DFT results

hexagonal Hf-Ni-Al compound HfNiAl (P6̄2m), uniaxially strained by -2.4% along [11̄00]
functional: r2SCAN
remark: doubtful
ΔE vs. the undeformed cell: 2.466 meV atom⁻¹

tetragonal Nb-V-Ru-Zn compound NbVRu₄Zn₂ (P4/mmm), uniaxially strained by -0.5% along [110]
functional: PBEsol
DOS near E_F (about ±0.2 eV): 0.634 states/eV per atom
ΔE vs. the undeformed cell: 0.375 meV atom⁻¹
uniaxial stress (tension positive): -1.544 GPa

orthorhombic Pt-Cu compound Pt₂Cu₇ (Immm)
functional: PBEsol
frequency of the lowest Γ-point optical mode (negative values denote imaginary frequencies): 44.65 cm⁻¹

W3VCrN5 (R3m), at 4.5 GPa
functional: HSE06
remark: not the ground state
magnetic moment per atom: 0.49 μB per atom

wurtzite gallium arsenide, shear strain of +5.4% between the [0001] and [11̄00] directions
functional: r2SCAN
E_onset (α = 10 μm⁻¹): 2.365 eV
reflectivity R(λ = 589 nm): 34.97 %
index of refraction at 589 nm: 3.876
imaginary refractive index (589 nm): 0.254
index of refraction at 193 nm: 1.361
imaginary refractive index (193 nm): 2.836
observed: unstrained GaAs (zincblende, F-43m): refractive index 3.4 (300 K)

VPd3 (P63/mmc)
functional: MACE-MPA-0 (machine-learned potential)
bulk modulus B_0: 158 GPa
observed: VPd3 (I4/mmm): bulk modulus 180.3 GPa (ultrasonic sound velocities at 10 MHz)

cubic cobalt nickel selenide (CoNi₃Se₄) (P4̄3m), biaxial ε_∥ = -0.5%, (110) plane
functional: LDA
atomic volume: 16.8 Å^3/atom

hexagonal cobalt silicide (Co₃Si) (P6₃/mmc), uniaxially strained by +2% along [0001]
functional: PBEsol
calculated band gap: 0.00 eV
observed: unstrained Co3Si (phase not stated): band gap 0 eV (metallic, no gap)

Pb4Zn3Se7 (R3m)
functional: WC
DOS near E_F (about ±0.4 eV): 0.078 states/eV per atom

monoclinic Mn-Fe-Co-Ni compound MnFeCo₃Ni₃ (C2/m)
functional: PBEsol
magnetic moment per atom: 1.36 μB per atom

tetragonal strontium scandium oxide (Sr₂Sc₂O₅) (P4/mmm)
functional: mBJ
calculated band gap: 4.06 eV

BaSi2 (P4332), +0.75% biaxial strain in the (001) plane
functional: PBEsol
ΔE vs. the undeformed cell: 0.745 meV atom⁻¹
⟨σ_∥⟩ (tension positive): 0.681 GPa

trigonal barium tantalum chromium oxide (Ba₃Ta₂CrO₉) (P3̄m1), ε = +2% along [0001], all other strain components zero
functional: r2SCAN-L
calculated band gap: 0.00 eV

tetragonal Ti-Rh-Co compound Ti₅Rh₄Co (P4/mmm)
functional: PET-OMat-S (machine-learned potential)
shear modulus (VRH average): 53.44 GPa
E_VRH: 145.8 GPa
elastic modulus C11: 261.1 GPa
elastic modulus C12: 121.3 GPa
elastic modulus C13: 151.0 GPa
elastic modulus C33: 233.9 GPa

Au5Sn (R32), -1.5% biaxial strain in the (0001) plane
functional: r2SCAN
⟨σ_∥⟩ (tension positive): -2.800 GPa

tetragonal Al₅SiS₄ (I4/m)
functional: PET-OMAD-S (machine-learned potential)
ΔH_f: -0.55 eV/atom

tetragonal CZTS (Cu₂ZnSnS₄) (I4̄)
functional: BEEF-vdW
atomic volume: 20.9 Å^3/atom
observed: volume 20.02 Å³/atom (293 K, diffraction)

Mg2AuInS4 (Fmm2)
functional: PET-OMAD-S (machine-learned potential)
atomic volume: 22.9 Å^3/atom

monoclinic gold antimonide (AuSb) (P2₁/m)
functional: PBEsol
atomic volume: 21.9 Å^3/atom

hexagonal scandium palladium silicide (ScPd₆Si₂) (P6̄2m)
functional: PBEsol
elastic modulus C33: 178.1 GPa
elastic modulus C44: 64.87 GPa
Poisson's ratio from the Hill-averaged bulk and shear moduli: 0.381
polycrystalline longitudinal sound velocity: 4.964 km/s
polycrystalline shear wave velocity: 2.176 km/s
Debye characteristic temperature from elastic data: 299.5 K

Sr3CoZnO6 (R-3c), no spin
functional: r2SCAN
calculated band gap: 0.00 eV

PtNi3Se6 (R3)
functional: r2SCAN+rVV10
DOS near E_F (about ±0.2 eV): 0.528 states/eV per atom

rhombohedral potassium scandium niobium oxide (KSc₂NbO₆) (R3)
functional: LDA
ΔH_f: -3.34 eV/atom

trigonal silicon carbide (SiC) (P3m1), ε = +2% along [11̄00], all other strain components zero
functional: B1WC
calculated band gap: 2.59 eV
observed: unstrained SiC (hexagonal, P63mc): band gap 2.86 eV (single crystal)